{"formula": "Fe2O7Rb8", "sg": "#14", "case": "(110) face, Rb-terminated, with Rb beneath, from the bulk band edges", "xc": "DFT-HSE06", "electron affinity [eV]": -0.1}
{"formula": "BaTiOF4", "sg": "Pbcm", "case": "(110) surface, ending in F over Ba, from the bulk band edges", "xc": "DFT-HSE06", "electron affinity [eV]": 2.8}
{"formula": "β-tin tetraborate", "case": "(100) face, B-terminated, with 2 O beneath, from the bulk band edges", "xc": "DFT-HSE06", "electron affinity [eV]": 2.6}
{"formula": "cesium hexachlorogermanate (Cs2GeCl6)", "sg": "#225", "case": "(110) face, terminated by 2 Cl, with Cs2GeCl2 beneath, from the bulk band edges", "xc": "r2SCAN+rVV10", "electron affinity [eV]": 4.9}
{"formula": "Ca3MgTe4", "sg": "#123", "case": "(001) face, CaTe-terminated, with CaTe and MgTe beneath, from the bulk band edges", "xc": "DFT-HSE06", "electron affinity [eV]": 2.8}
{"formula": "Al2O6W", "sg": "#136", "case": "(110) face, terminated by O (out of 3 O), with 2 O (out of 3 O) and Al4W2O6 beneath, from the bulk band edges", "xc": "DFT-r2SCAN", "electron affinity [eV]": 6.0}
{"formula": "NaNdS2", "sg": "#166", "case": "(10-14) face, NaNdS2-terminated, with NaNdS2 beneath, from the bulk band edges", "xc": "DFT-HSE06", "remark": "4f levels left out", "electron affinity [eV]": 2.6}
{"formula": "LiN2P", "sg": "#122", "case": "(101) face, terminated by half a layer of N, with Li beneath, from the bulk band edges", "xc": "DFT-r2SCAN", "electron affinity [eV]": 1.1}
{"formula": "Cs2LiO4V", "sg": "#36", "case": "(010) face, Cs-terminated, with Cs and O beneath, from the bulk band edges", "xc": "DFT-HSE06", "electron affinity [eV]": -0.7}
{"formula": "dolomite-type B2O6SnSr", "sg": "#148", "case": "(01-12) face, terminated by half a layer of O, with B, O, half a layer of O and SrSn beneath, from the bulk band edges", "xc": "DFT-r2SCAN", "electron affinity [eV]": 3.2}
{"formula": "Sr3BiN", "sg": "Pm-3m", "case": "(100) surface, ending in half a plane of Sr2N over SrBi, from the bulk band edges", "xc": "DFT-HSE06", "electron affinity [eV]": 1.2}
{"formula": "orthorhombic tin monoselenide", "sg": "#62", "case": "(101) face, terminated by half a layer of Sn, with Sn beneath, from the bulk band edges", "xc": "r2SCAN+rVV10", "electron affinity [eV]": 3.9, "observed": "SnSe (orthorhombic (GeS-type, Pnma)): electron affinity 4.03 eV ((100) face, photoemission plus optical absorption)"}
{"formula": "BiS2", "sg": "P21", "case": "(100) surface, ending in Bi over S, from the bulk band edges", "xc": "DFT-HSE06", "electron affinity [eV]": 3.9}
{"formula": "half-Heusler PtSbSc", "sg": "#216", "case": "(100) face, ScSb-terminated, with Pt beneath, from the bulk band edges", "xc": "DFT-HSE06", "electron affinity [eV]": 2.8}
{"formula": "As6Hf4O24Sr", "sg": "#148", "case": "(10-14) face, O-terminated, with Hf2O2 beneath, from the bulk band edges", "xc": "DFT-HSE06", "electron affinity [eV]": 2.2}
{"formula": "zinc indium selenide (ZnIn2Se4)", "sg": "#82", "case": "(100) face, Se-terminated, with Se and ZnIn2 beneath, from the bulk band edges", "xc": "DFT-HSE06", "electron affinity [eV]": 5.0}
{"formula": "Cs4F10Zn3", "sg": "#64", "case": "(111) face, CsF2-terminated, with CsF beneath, from the bulk band edges", "xc": "DFT-HSE06", "electron affinity [eV]": 0.3}
{"formula": "MgHgS2", "sg": "P3m1", "case": "(10-10) surface, ending in HgS over MgS, from the bulk band edges", "xc": "DFT-HSE06", "electron affinity [eV]": 4.9}
{"formula": "F4FeSn", "sg": "#2", "case": "(100) face, SnF-terminated, with F beneath, from the bulk band edges", "xc": "DFT-HSE06", "electron affinity [eV]": 2.1}
{"formula": "KNaFeSi4O10", "sg": "P-1", "case": "(001) surface, ending in O over O and NaFe, from the bulk band edges", "xc": "r2SCAN+U", "electron affinity [eV]": 2.5}
{"formula": "F4PdSr", "sg": "#140", "case": "(100) face, terminated by 2 F, with SrPd beneath, from the bulk band edges", "xc": "DFT-HSE06", "electron affinity [eV]": 4.1}
{"formula": "BiNbO4", "sg": "C2/c", "case": "(11-1) surface, ending in O (out of BiO) over Bi (out of BiO) and O, from the bulk band edges", "xc": "DFT-HSE06", "electron affinity [eV]": 3.4}
{"formula": "FMnSbSr", "sg": "#129", "case": "(110) face, terminated by half a layer of MnF, with SrSb beneath, from the bulk band edges", "xc": "DFT-HSE06", "electron affinity [eV]": 2.6}
{"formula": "Ba3P4", "sg": "Fdd2", "case": "(010) surface, ending in BaP over BaP2, from the bulk band edges", "xc": "r2SCAN+rVV10", "electron affinity [eV]": 2.4}
{"formula": "F8NiSb2", "sg": "#15", "case": "(11-1) face, terminated by half a layer of F, with Sb beneath, from the bulk band edges", "xc": "r2SCAN+U", "electron affinity [eV]": 3.9}
{"formula": "Ba6Fe8S15", "sg": "#87", "case": "(100) face, S-terminated, with half a layer of Ba, 2 S and 2 Fe beneath, from the bulk band edges", "xc": "DFT-r2SCAN", "electron affinity [eV]": 3.8}
{"formula": "zinc aluminum selenide (ZnAl2Se4)", "sg": "#82", "case": "(110) face, terminated by half a layer of AlSe2, with ZnAlSe2 beneath, from the bulk band edges", "xc": "DFT-HSE06", "electron affinity [eV]": 4.0}
{"formula": "As3Ga2In", "sg": "#9", "case": "(101) face, As-terminated, with InGa2As beneath, from the bulk band edges", "xc": "r2SCAN+rVV10", "electron affinity [eV]": 4.5}
{"formula": "ordered InAs0.5P0.5", "sg": "#122", "case": "(110) face, In2AsP-terminated, with In2AsP beneath, from the bulk band edges", "xc": "DFT-HSE06", "electron affinity [eV]": 4.5}
{"formula": "Cu2ZnSnSe2S2", "sg": "Fmm2", "case": "(010) surface, ending in Se over 2 Cu, from the bulk band edges", "xc": "DFT-HSE06", "electron affinity [eV]": 5.2}
{"formula": "AsFO4Zr", "sg": "#12", "case": "(001) face, O-terminated, with As beneath, from the bulk band edges", "xc": "DFT-r2SCAN", "electron affinity [eV]": 5.2}
{"formula": "AgCrF7", "sg": "#62", "case": "(010) face, terminated by 2 F, with AgCrF3 beneath, from the bulk band edges", "xc": "DFT-HSE06", "electron affinity [eV]": 7.3}